DFT results

compound & symmetry & system & functional & remark & volume [A^3/atom] & expt. \\
\hline
Mn4WIn3 & P4/mmm, #123 & - & MACE-MPA-0 (machine-learned potential) & - & 17 & - \\
chalcopyrite CuBSe2 & - & at 6 GPa & HSE06 & - & 16 & - \\
FrK2AgAu2As2 & C2/m & - & r2SCAN & - & 29 & - \\
Mn5In & Cmmm & +1% uniaxial strain along [010] & r2SCAN & doubtful: it relaxed to a cell whose proportions differ from the given one's by over 8% & 16 & - \\
Pd9AgBi2 & P4/mmm, #123 & at 6 GPa & PET-MAD-S 1.6 (machine-learned potential) & - & 16 & - \\
germanium disulfide & I-42d, #122 & +1% biaxial strain in the (100) plane & PBEsol & - & 24 & unstrained GeS2 (I-42d): volume = 22.88 Å³/atom (diffraction) \\
B19 MoRh & Pmma, #51 & -2.4% uniaxial strain along [100] & r2SCAN & - & 14 & - \\
LaRhPtSi2 & P4/nmm, #129 & - & vdW-DF2 & - & 20 & - \\
La2Pd2In & P4/mbm, #127 & - & PBEsol & - & 24 & - \\
Sn6Ge5Si & P3m1, #156 & - & GFN1-xTB (tight binding) & - & 28 & - \\
V6TeSe & P3, #143 & at 12 GPa & PET-OMAD-S (machine-learned potential) & - & 13 & - \\
IrPt5 & C2/m, #12 & - & HSE12 & - & 15 & - \\